defect chalcopyrite ZnGa₂Se₄ by revPBE+D3 → calculated band-gap energy 1.6 eV [lab value: band gap 2.2 eV (defect chalcopyrite, 298 K, approximate)]
MgIn2S4 in Imma by B3LYP → bulk modulus B 67 GPa
cadmoselite (CdSe) by r2SCANh → static dielectric constant ε_0 9 [lab value: static permittivity 10.2 (300 K)]
KBO₂ in R3̄c by vdW-DF3-opt2 → a-axis length 12.760 Å, lattice constant c 7.106 Å [lab value: a = 12.79, c = 7.33 Å]
paramelaconite (Cu₄O₃) by rev-vdW-DF2 → formation energy -0.6 eV per atom
orthorhombic GeS₂ in Fdd2 by RPBE (remark: it relaxed far from the starting structure) → a-axis length 11.081 Å, cell parameter along the b axis 23.443 Å, lattice constant c 8.823 Å [lab value: a = 11.66, b = 22.34, c = 6.86 Å (diffraction, on the paper's own axes)]
orthorhombic LaScO3 in Pnma by PBE+D3 → average volume per atom 13 A^3/atom [lab value: volume 13.31 Å³/atom (diffraction)]
nantokite (CuCl), r2SCAN-D4 optimized structure by DFT-r2SCAN → optical dielectric constant 4.52 [lab value: electronic permittivity 3.57 (zincblende)]
K₄Nb₂S₁₁ in Pca2₁ by revPBE → calculated band-gap energy 1.5 eV
kotoite (Mg₃(BO₃)₂) by DFT-PBEsol → optical dielectric constant 2.93
hcp Cd in P6₃/mmc by revTPSS → speed of sound for longitudinal waves 3.33 km s⁻¹, v_T 1.79 km s⁻¹, T_D 212 K [lab value: longitudinal speed of sound 2.78 km/s (bulk (plate) velocity), transverse speed of sound 1500 m/s, or 1.5 km/s (from measured elastic properties), Debye temperature 210 K (hcp)]
hexagonal HoMnO₃ in P6₃cm by DFT (LDA) (remark: 4f moments left out) → local spin moment on Mn 2.91 μ_B [lab value: ordered moment 3.1 μB (for Mn, roughly, at 2 K, by neutron diffraction, on a powder)]